First-principles data

crystal  symmetry  functional  net moment [μB per atom]  measured
Fe₂AlB₂  P4/mbm  r2SCAN  0.60  FeAl0.5B (alloy, Cmmm): saturation moment per atom 0.476 μB (2 K, SQUID saturation magnetization)
CoMnN  P4/mmm  r2SCAN  0.58  -
Nb₂MoZn₆  P6₃/mmc  r2SCAN  0.00  -
Au₂HfS₃  Pm  r²SCAN+rVV10  0.00  -
Sc₃Zr₃Si₂P₄S₂₄Cl  P1  r2SCAN  0.00  -
Ba₂GeO₃  Pm  r2SCAN  0.00  -
AlTiTaO6  Pnc2  r2SCAN  0.00  -
KZn₂Po₂  I4/mmm  r2SCAN  0.00  -
YMnCoSi₂  P4/nmm  r2SCAN  0.00  -
In₂O₃ (indium(III) oxide)  P2₁/c  r2SCAN  0.00  -
BiAl3O6  P-31m  r²SCAN+rVV10  0.00  -
Ti2Zn3Si  P2/m  r2SCAN  0.00  -
Ga₂ZrO₃  P4/nmm  r2SCAN  0.00  -
CuMnFeO₃  P2₁/m  r2SCAN  0.00  -
Sc₂SnGe  P2₁/m  r2SCAN  0.00  -
Y2Cu2MgS5  C2/c  r²SCAN+rVV10  0.00  -